Simulation summary

kotulskite (PdTe) (P63/mmc), compare: mixture; RPBE against the same mixture; RPBE formation energy with respect to the mixture of competing phases 18 meV per atom
ZnSc2S4 thiospinel, gap: HSE06, wavelength: 589, thickness: 500; r2SCAN+rVV10 with independent particles and HSE06's gap, where absorption reaches 1 per μm; threshold energy hν for an absorption coefficient of 1 per micron 2.70 eV
Eu3(BO3)2 (R-3); r²SCAN; V/N 13.7 Å³/atom [experiment: Eu3(BO3)2 (R-3c): volume = 13.54 Å³/atom (diffraction)]
Na3NpO4 (Fmmm); GGA-PBE; V/N 13.7 Å³/atom [experiment: volume = 13.41 Å³/atom (298 K, diffraction)]
rhombohedral MgNi2TeO6 (R3); r2SCAN+U; net spin moment 0.00 μB/atom
hexagonal Sr3CrN3 (P6_3/m); r²SCAN; E_form -0.98 eV/atom
orthorhombic ScGe (Pnma); GGA-PBE; V/N 19.3 Å³/atom
NaV3Se6 (Cm); r²SCAN (remark: the magnetic order is undecided); net spin moment 0.40 μB/atom